Computed values

cubic Cr₂Ru [Fd-3m]; HSE12s; volume: 11.7 Å³/atom
rhombohedral SrBi₂O₄ [R-3m], +4.5% uniaxial strain along [11-20]; rVV10; volume: 19.8 Å³/atom
rhombohedral RbMg₄Sb₃ [R-3m]; PET-MAD-S 1.6+D3(BJ) (machine-learned potential); elastic constant C44: 21.06 GPa; Poisson's ratio (Hill average): 0.230; longitudinal speed of sound in a polycrystal: 3.900 km/s; transverse speed of sound in a polycrystal: 2.310 km/s; elastic Debye temperature: 243.7 K
ZnCd2C3N6 [C2/m], +2% biaxial strain in the (010) plane; PET-MAD-S 1.6 (machine-learned potential); volume: 12.5 Å³/atom
hexagonal W₅MoN₆ [P-62m]; HSE06; theoretical band gap: 0.00 eV
rhombohedral Te₂P₂S [R-3m]; BEEF-vdW; theoretical band gap: 0.53 eV
orthorhombic BaYCuS₃ [Cmcm], +3.38% shear strain between [001] and [010]; r2SCAN+D3(BJ); theoretical band gap: 1.39 eV
cubic Co₂Si [Fm-3m], +1% biaxial strain in the (001) plane; WC (remark: doubtful); net moment: 0.13 μB/atom
tetragonal BaTeSe₂ [P4mm], -2% biaxial strain in the (001) plane; WC; volume: 29.9 Å³/atom
tetragonal ordered Na₀.₅Li₁.₅S [P-4m2]; PBEsol; lowest optical phonon at the zone centre (negative if imaginary): 136.6 cm⁻¹; mean lattice thermal conductivity at 300 K: 2.469 W/(m K); lattice thermal conductivity across the c axis at 300 K: 2.802 W/(m K); lattice thermal conductivity along the c axis at 300 K: 1.804 W/(m K); mean lattice thermal conductivity at 300 K with a single isotope of each element: 2.490 W/(m K)
tetragonal PdIn₂ [I4/mcm], -0.8% biaxial strain in the (100) plane; optB88-vdW; density of states within about 0.2 eV of the Fermi level: 0.381 states/eV per atom
Ta6PtAg [Pm-3]; r2SCAN+rVV10 (remark: doubtful: the average over energy may be far from the value at the Fermi level itself, and can even change the other way); density of states within about 0.2 eV of the Fermi level: 1.058 states/eV per atom
trigonal ordered Cd₀.₂₅Zn₀.₇₅Se₀.₇₅Te₀.₂₅ [P3m1], -0.75% uniaxial strain along [11-20]; r2SCAN; lowest optical phonon at the zone centre (negative if imaginary): 27.24 cm⁻¹
Zr3Pd4Bi4 [I-42m]; PET-OMAD-S (machine-learned potential); volume: 23.8 Å³/atom
tetragonal ZrGaAl₂ [I4/mmm], at 20 GPa; HSE06; theoretical band gap: 0.00 eV
hexagonal Zr₃Ti₃Sn₂P [P-62m], on the lattice of Zr3Ti3Ge2P; r2SCAN; density of states within about 0.2 eV of the Fermi level: 0.309 states/eV per atom
reidite (ZrSiO4) [I41/a]; GLLB-SC; theoretical band gap: 7.48 eV; vs experiment: ZrSiO4 (phase not stated): band gap 6.5 eV
IrPt3 [P4/mmm]; PET-OMAD-S (machine-learned potential); elastic constant C44: 113.3 GPa; Poisson's ratio (Hill average): 0.351; longitudinal speed of sound in a polycrystal: 4.334 km/s; transverse speed of sound in a polycrystal: 2.074 km/s; elastic Debye temperature: 282.9 K
rhombohedral Sc₂SnS [R-3m]; PET-OMAD-S (machine-learned potential); volume: 20.0 Å³/atom
Cu2ScGaS4 [I-4]; LDA; mean electron mass: 0.74 m_e
tetragonal ordered Zn₀.₂Hg₀.₈S₀.₈Te₀.₂ [I-4]; HSE06; elastic constant C13: 48.85 GPa; elastic constant C33: 72.06 GPa; elastic constant C44: 27.39 GPa; Poisson's ratio (Hill average): 0.346; longitudinal speed of sound in a polycrystal: 3.397 km/s; transverse speed of sound in a polycrystal: 1.648 km/s
rhombohedral ordered In₀.₅Al₀.₅P₀.₅Sb₀.₅ [R3m], on the lattice of InAlAsSb; r2SCAN+SOC; theoretical band gap: 0.00 eV
C49 HfGe₂, +2% uniaxial strain along [001], other dimensions held; HSE06; theoretical band gap: 0.00 eV; vs experiment: unstrained HfGe2 (Cmcm): band gap 0 eV (a metal, no gap)
CrB-type ScSi [Cmcm], at 2.5 GPa; HSE06 (remark: without LO-TO splitting); top optical phonon: 415 cm-1
monoclinic Ba₂SrAu₃O₆ [C2/m]; HSE06; volume: 22.2 Å³/atom
Ca5B3O9F [Cm], at 8 GPa; r2SCAN; volume: 11.7 Å³/atom; vs experiment: Ca5B3O9F (Cm) at ambient pressure: volume 12.59 Å³/atom (diffraction)
monoclinic ordered Sr₀.₅Ca₀.₅N₂ [C2]; r2SCAN; density of states within about 0.4 eV of the Fermi level: 0.451 states/eV per atom
TiCoSi [P-62m]; OFR2; theoretical band gap: 0.00 eV
hexagonal NbS [P-6m2]; OFR2; density of states within about 0.2 eV of the Fermi level: 0.625 states/eV per atom; mean Fermi velocity: 5.560 10⁵ m/s
monoclinic ordered AuGaPSb₀.₅As₀.₅ [P2]; r2SCAN; mean distance from the Au site to its 4 nearest neighbours: 2.521 Å
hexagonal LaAuAs [P6₃/mmc]; HSE06; density of states within about 0.2 eV of the Fermi level: 0.606 states/eV per atom; shear modulus (Hill average): 46.95 GPa; Young's modulus (Hill average): 120.1 GPa; elastic constant C11: 177.7 GPa; elastic constant C12: 81.37 GPa; elastic constant C13: 53.66 GPa
rhombohedral PbAl₄Sb₄S [R3m]; PET-OMat-S (machine-learned potential) (remark: without LO-TO splitting); top optical phonon: 399 cm-1